DFT results

Compound; Symmetry; System; lab value; Theory; Remark; Result
Ga2AlPAs2; Pm, No. 6; -; -; PBEsol; -; mean atomic volume 21.9 Å³ per atom
In5GaSe3Te2S; -; 2D form; -; revPBE; doubtful; electron affinity χ 3.76 eV
PdTaNbS6; -; 2D form; -; r2SCAN; -; electronic density of states near the Fermi level (within about 0.4 eV) 0.119 states/eV per atom
TiFe3N; Pm-3m; -; -; PBEsol; doubtful; "electronic density of states near the Fermi level (within about 0.4 eV) 0.840 states/eV per atom; spin polarization near the Fermi level 15.70 %; maximum local spin moment 0.502 μ_B"
Ba2TiNbO6; P4/mmm; neutral H interstitial, 30-atom cell; -; r²SCAN+SOC; -; electronic density of states near the Fermi level (within about 0.4 eV) 0.246 states/eV per atom
GaAl; Aem2, No. 39; -; -; PBE; -; formation energy 0.08 eV/atom
ScGaAl2S6; R3, No. 146; Pb dopant on an Al site (Pb(Al)) (site 2 of 2), sublattice concentration 1/6; -; PET-MAD-S 1.6 (machine-learned potential); -; ΔE_sub 2.43 eV
titanium(110) surface; Fm-3m, No. 225; 10.0 Å thick film; Ti (P63/mmc): work function 4.33 eV (approximate); r2SCAN; -; work function 3.26 eV
InGaPSb(11-20) surface; P3m1, No. 156; 8.4 Å thick film; -; LDA; -; computed lowest direct band-gap energy E_dir 1.153 eV
Co2GaAl(110) surface; P4/mmm, No. 123; 8.0 Å thick film; -; LDA; -; electronic density of states near the Fermi level (within about 0.2 eV) 0.738 states/eV per atom
Ga4AlSb5; Cm, No. 8; -; -; r2SCAN; -; "a 14.40 Å; length of lattice vector b 4.351 Å; lattice constant c 10.63 Å"
KSbS2(001) surface; C2/c, No. 15; 8.8 Å thick film; bulk KSbS2 (C2/c): band gap 1.67 eV (polycrystal, 300 K, database entry flagged as not calculated); PBE0@PBE; -; computed lowest direct band-gap energy E_dir 2.815 eV
VSn2S3Se3; Cm, No. 8; -; -; LDA; -; "electronic density of states near the Fermi level (within about 0.2 eV) 0.368 states/eV per atom; spin polarization near the Fermi level 31.99 %; maximum local spin moment 0.701 μ_B"
InGa4Al2Sb7; Cm, No. 8; neutral Ga on the Al site (Ga(Al)) (site 1 of 2), 42-atom supercell, referenced to the pure elements; -; SevenNet-l3i5 (machine-learned potential); -; E_f 0.09 eV
lithium indium telluride; I4/mcm, No. 140; -; -; PBEsol; -; formation energy -0.48 eV/atom
Ba2SrTiMoO8; R3m, No. 160; -; -; PBE; doubtful: the cell and its end members may not have kept one structure; mixing energy relative to Ba3TiMoO8 and Sr3TiMoO8 in the R3m structure 13.47 meV/atom
CuAu-ordered Ga2PAs; P-4m2; neutral As vacancy, under +1% of biaxial strain in the (001) plane, 32-atom cell; -; PBE; -; "average outward relaxation of the first-neighbor shell around the defect -0.248 Å; greatest distance moved by any host atom 0.324 Å"
Lu2GeSiO7; Cm, No. 8; -; -; WC; -; me* 0.43 m_0
CaMg2As2; C2/m, No. 12; -; -; PBE; -; "orientationally averaged electronic relative permittivity εr,∞ 9.034; polarization-averaged long-wavelength refractive index 3.006"
LaB4C2; Amm2, No. 38; Hf dopant on a La site (Hf(La)), sublattice concentration 1/4; -; TPSS; -; electronic density of states near the Fermi level (within about 0.4 eV) 0.183 states/eV per atom
ZrTiS4; P2_1/m, No. 11; neutral missing S atom (v(S)) (next to 1 Ti and 2 Zr), 24-atom supercell, referenced to the pure elements; -; PET-OMat-S (machine-learned potential); -; E_f 1.86 eV
MnFePtGa; F-43m, No. 216; -; -; MACE-MPA-0 (machine-learned potential); -; lowest Γ-point phonon frequency excluding acoustic modes (imaginary reported as negative) 144.2 cm⁻¹
ScAg2(110) surface; I4/mmm, No. 139; 5.0 Å thick film; -; r2SCAN; -; work function 3.81 eV
AgCu; -; slab cut parallel to the (001) plane, about 9 Å thick, with nickel in place of the outermost silver; -; LDA; -; maximum local spin moment 0.001 μ_B
RhCoPt2; C2/m, No. 12; -; -; MACE-MPA-0 (machine-learned potential); without LO-TO splitting; highest Γ-point phonon frequency 201 cm⁻¹
In2AlAs2Sb(100) surface; Imm2, No. 44; 8.7 Å thick film; -; r2SCAN; -; electron affinity χ 3.83 eV
disilicon dinitride oxide; Cmc2_1, No. 36; P dopant on an O site (P(O)), sublattice concentration 1/6; -; PBEsol; -; "M_tot per cell 1 μ_B; maximum local spin moment 0.342 μ_B"
NbSTe; R3m, No. 160; 2D form, 2 monolayers; -; optB86b-vdW; -; electronic density of states near the Fermi level (within about 0.2 eV) 1.052 states/eV per atom
SnHfO3; R-3; sheet, 1 layer; -; PBEsol; doubtful: it includes the strain energy of another functional's geometry; formation energy -2.64 eV/atom
LiAg(10-10) surface; R-3m, No. 166; 5.9 Å thick film; -; PBE; -; γ_surf 0.71 J/m^2
Ga3Te2Se; Cm, No. 8; 2D form, 1-layer slab; -; LDA; -; electron affinity χ 3.63 eV
ilmenite-type LiNbO3; R-3; (10-11) surface, 13.0 Å film; -; vdW-DF2; doubtful: it includes the strain energy of another functional's geometry; γ_surf 0.89 J/m^2